Sr2CaGa4 in Immm / DFT-r2SCAN / ΔEf: -0.52 eV/atom
trigonal barium zirconium vanadium oxide (BaZrV2O8) in P-3m1 / r2SCAN+SOC / spin splitting of the valence band: 0.00 meV / valence-band spin-splitting coefficient α: 0.00 eV Å / SOC-induced conduction-band spin splitting: 0.00 meV / spin-splitting parameter α of the conduction band: 0.00 eV Å
K6HBr3Cl2 in C2/m / r2SCAN+rVV10 / average Bader volume of K: 22.3 Å^3 / average Bader volume of H: 26.6 Å^3 / average Bader volume of Br: 46.2 Å^3 / average Bader volume of Cl: 39.5 Å^3
orthorhombic Y-Zn-Al compound Y6ZnAl5 in Cmmm / DFT-r2SCAN / maximum ρλ over the transport axes: 28.1 ×10⁻¹⁶ Ω m²
monoclinic Hg3VO2F6 in C2/m / r2SCAN+U+rVV10 / cell volume per atom: 15.1 Å^3/atom
tetragonal Ba-Pt-Zn-Al compound BaPt2ZnAl in I-4m2 / DFT-r2SCAN / Zn NQCC (absolute value): 6.25 MHz / highest-frequency Zn NQR line: 1.88 MHz / Al-site Vzz: -0.63 ×10²¹ V/m² / asymmetry parameter of the electric field gradient at Al: 0.00 / Al NQCC (absolute value): 2.24 MHz / highest-frequency Al NQR line: 0.671 MHz
trigonal magnesium manganese bromide (MgMnBr6) in P-31m / r2SCAN+U+rVV10 / magnetization: 0.15 T
Cu3Ag2Au2 in C2/m / DFT-r2SCAN / interband imaginary permittivity ε″ at 0.5 eV: 87 / interband imaginary permittivity ε″ at 0.75 eV: 29 / interband imaginary permittivity ε″ at 1 eV: 11 / interband imaginary permittivity ε″ at 1.25 eV: 5.3 / interband imaginary permittivity ε″ at 1.5 eV: 3.0 / interband imaginary permittivity ε″ at 2 eV: 5.1
orthorhombic LaFeO3 in Pnma / r2SCAN+U shifted to the HSE06 gap / refractive index for 589 nm light polarised parallel to the a-axis: 2.32 / refractive index for 589 nm light polarised parallel to the b-axis: 2.31 / refractive index along the c axis at 589 nm: 2.34
tetragonal gallium selenide (Ga2Se3) in I4_1md / r2SCAN+rVV10 / G-modulus: 17.8 GPa / Young's modulus: 44.3 GPa / Poisson's ratio: 0.25 / D_calc: 4.56 g/cm3 / modulus of hydrostatic compression: 28.5 GPa / Ranganathan–Ostoja-Starzewski anisotropy index: 1.7 [experiment: Ga2Se3 (Cc): bulk modulus = 51 GPa (powder, high-pressure X-ray diffraction); Ga2Se3 (F-43m): Young's modulus = 60.5 GPa (Berkovich nanoindentation)]
monoclinic Zr-Ti-Sn compound Zr2Ti3Sn4 in P2_1/c / DFT-r2SCAN / cell volume per atom: 20.6 Å^3/atom
Y2O2Te in P63/mmc / DFT-r2SCAN / electron effective mass in the ab plane: 0.59 mₑ / conduction-band effective mass along c: 0.75 mₑ
quadruple perovskite CaCu3Fe4O12 in Im-3 / r2SCAN+U / volume-normalized absorption cross section of a small nanosphere in water (400–700 nm): 15 μm²/μm³ / volume-normalized absorption cross section of a small nanosphere in water (700–1350 nm): 7.7 μm²/μm³
tetragonal Ca-La-Au compound CaLa2Au3 in P4/mmm / DFT-r2SCAN / maximum ρλ over the transport axes: 19.1 ×10⁻¹⁶ Ω m²
HfZn2Al3 in Cmmm / DFT-r2SCAN / distance between the nearest zinc and aluminum atoms: 2.76 Å / distance between the nearest hafnium and aluminum atoms: 2.81 Å
monoclinic SbF3 in C2/m / r2SCAN+rVV10 / energy above the ground-state hull: 38 meV atom⁻¹ / E_coh per atom: 3.84 eV/atom / D_calc: 4.79 g/cm3 / formation energy with SOC: -2.461 eV/atom [experiment: SbF3 (Ama2): cohesive energy = 3.66 eV per atom (heats of formation); SbF3 (orthorhombic, Ama2): density = 4.379 g/cm³ (294 K), formation enthalpy = -915.5 kJ/mol (298 K)]
rhombohedral Y-Au-In compound YAu4In3 in R-3m / DFT-r2SCAN / bandwidth of hyperbolic dispersion: 0.00 eV / mean imaginary part of the interband dielectric function from 800 to 2500 nm: 56
trigonal barium niobium vanadium oxide (BaNbV2O8) in P-3m1 / DFT-r2SCAN / T_ord (mean field): 340 K / TCW: 327 K
1T-CrS2 / r2SCAN+rVV10 / reflectivity (450 nm): 33 % / reflectivity (550 nm): 30 % / reflectivity (633 nm): 29 % / reflectivity (650 nm): 28 %
V2Ru3Ga in P4/mmm / DFT-r2SCAN / average Bader charge of V: 1.17 e / average Bader charge of Ru: -0.92 e / average Bader charge of Ga: 0.44 e
cubic strontium uranium oxide (Sr6UO8) in Fm-3m / r2SCAN+U / ΔEf: -3.16 eV/atom
monoclinic rhodium titanium sulfide (Rh2TiS4) in C2/m / DFT-r2SCAN / K0: 104 GPa
triclinic strontium iridium oxide (Sr7Ir4O19) in P-1 / DFT-r2SCAN / total magnetic moment per atom: 0.00 Bohr magnetons per atom
tetragonal Cu-Ag-Au compound CuAg3Au4 in I4/mmm / DFT-r2SCAN / Cu 3d projected DOS at the Fermi level (states/eV per Cu atom): 0.091 / Ag 4d projected DOS at the Fermi level (states/eV per Ag atom): 0.041 / Au 5d projected DOS at the Fermi level (states/eV per Au atom): 0.082
monoclinic magnesium platinum phosphide (MgPt4P6) in C2/c / DFT-r2SCAN / maximum ρλ over the transport axes: 182 ×10⁻¹⁶ Ω m²
rhombohedral La-Pt-Cu-Ga compound LaPt4CuGa2 in R-3m / DFT-r2SCAN / L* value: 81 / color coordinate a*: 2 / CIE 1976 b* coordinate: 7 / C* value in CIELAB color space: 8
hexagonal zirconium rhodium silicide (ZrRh6Si4) in P-6m2 / DFT-r2SCAN / average Bader charge of Zr: 1.83 e / average Bader charge of Rh: -0.82 e / average Bader charge of Si: 0.77 e
monoclinic C15H14ClN5O4 in C2/c / r2SCAN+rVV10 / electron effective mass at 9° from [10−1]: 3.0 mₑ / electron effective mass at 10° from [101]: 6.6 mₑ
WCo3Al2 in P4/mmm / DFT-r2SCAN (remark: metallic, and in good metals electrons carry most of the heat) / B/G: 1.38 / longitudinal sound velocity: 6.07 km/s / shear-wave speed cs: 3.68 km/s / Debye velocity: 4.07 km/s / θ_Debye: 529 K / minimal lattice thermal conductivity (k_min): 1.4 W/(m K)
rhombohedral Ta-Nb-Ni compound Ta4Nb3Ni6 in R-3m / DFT-r2SCAN / Ni–Ni nearest-neighbor distance: 2.40 Å / distance between the nearest niobium and nickel atoms: 2.57 Å / distance between the nearest tantalum and nickel atoms: 2.65 Å
orthorhombic barium indium aluminum germanide (Ba3InAlGe2) in Imm2 / DFT-r2SCAN / unscreened plasma energy of the conduction electrons: 2.04 eV / minimum principal-axis bare plasma energy ħω_p,min: 0.61 eV / energy of the lowest plasmon mode: 10.21 eV / solar-weighted absorptance of an optically thick sample: 59 % / luminous transmittance of a 10 nm thick film: 30 % / bandwidth of hyperbolic dispersion: 0.22 eV
K3CdMn2F9 in P-3m1 / r2SCAN+U / calculated band-gap energy: 3.14 eV